DFT results

With DFT-HSE06, we obtain for PdPt2NiGe2 (P3m1) (at 3 GPa) a computed band gap of 0.00 eV.
Calculations on PtPdLa2Ge2N2 (P-4m2, no. 115) (-0.8% uniaxial strain along [110]) with DFT-r2SCAN yield a computed band gap of 0.00 eV.
Calculations on the Fe-Pt-Ga compound Fe3Pt4Ga (Pmmm, no. 47) with DFT-HSE06 yield a computed band gap of 0.00 eV.
Calculations on Si3C4 (C2/m) (on the lattice of Ge3C4) with rMS-RPBEl yield a computed band gap of 1.29 eV.
Calculations on Pd4AgAu2 (C2/m) with DFT (LDA) yield a computed band gap of 0.00 eV.
Calculations on the Ta-Nb-Ni compound Ta3Nb2Ni (Cmmm, no. 65) with DFT-r2SCAN yield a computed band gap of 0.00 eV.
With DFT-r2SCAN, we obtain for W2B (tungsten boride) (I4/mcm, no. 140) (-1.5% uniaxial strain along [001]) a computed band gap of 0.00 eV. Experiment gives unstrained W2B (I4/mcm) a band gap of 0 eV (a metal, no gap).
With r2SCAN-L, we obtain for Bi2InO4F (C2/m) (-1.6% biaxial strain in the (001) plane) a computed band gap of 2.54 eV.
Calculations on ZrNi2Si2 (zirconium nickel silicide) (I4/mmm, no. 139) (+2% biaxial strain in the (100) plane) with DFT-r2SCAN yield a computed band gap of 0.00 eV.
Calculations on AuCu3-type YSn3 (Pm-3m) with DFT (LDA) yield a computed band gap of 0.00 eV.
Calculations on LaTlS2 (lanthanum thallium sulfide) (R-3m, no. 166) with DFT-PBEsol yield a computed band gap of 1.83 eV.
Calculations on TiPt2S2Se4 (P-3m1) (+1% biaxial strain in the (0001) plane) with HSE06+D3(BJ) yield a computed band gap of 0.00 eV.
With AM05, we obtain for Pt2K4Te3Se (Cm, no. 8) (-0.8% biaxial strain in the (100) plane) a computed band gap of 0.69 eV.
With GW (G0W0 from r2SCAN), we obtain for As4Se5 (P21/m, no. 11) a computed band gap of 2.34 eV.
Calculations on SnCu2O2Te (Imm2, no. 44) with PBEsol+U yield a computed band gap of 0.00 eV.
Calculations on Al2SnSe (aluminum tin selenide) (I-42d, no. 122) (at 4 GPa) with evGW0@r2SCAN yield a computed band gap of 1.66 eV.
With DFT-HSE06, we obtain for NaAgCdSeS (P3m1) (-1.5% uniaxial strain along [1-100]) a computed band gap of 0.70 eV.
With r2SCAN0, we obtain for InSeCl7 (P1) (at 2 GPa) a computed band gap of 5.12 eV.
Calculations on Sc2S2Se (R-3m) with HSE06+D3(BJ) yield a computed band gap of 2.68 eV.
With DFT-PBEsol, we obtain for Mn4N (Pm-3m) (+1.6% uniaxial strain along [111], other dimensions held) (remark: doubtful) a computed band gap of 0.00 eV.
With HSE03, we obtain for the Ir-Pt-Cu compound Ir3Pt4Cu (P4/mmm, no. 123) (on the lattice of Co3Pt4Cu) a computed band gap of 0.00 eV.
With DFT-HSE06, we obtain for the Ta-Co-Pd compound TaCoPd6 (P-6m2, no. 187) a computed band gap of 0.00 eV.
Calculations on Ge2Sn3S6Se4 (P3m1) with vdW-DF2 yield a computed band gap of 0.00 eV.
Calculations on BiN2F5 (Immm, no. 71) (on the lattice of SbN2F5) with HSE06+D3 yield a computed band gap of 4.63 eV.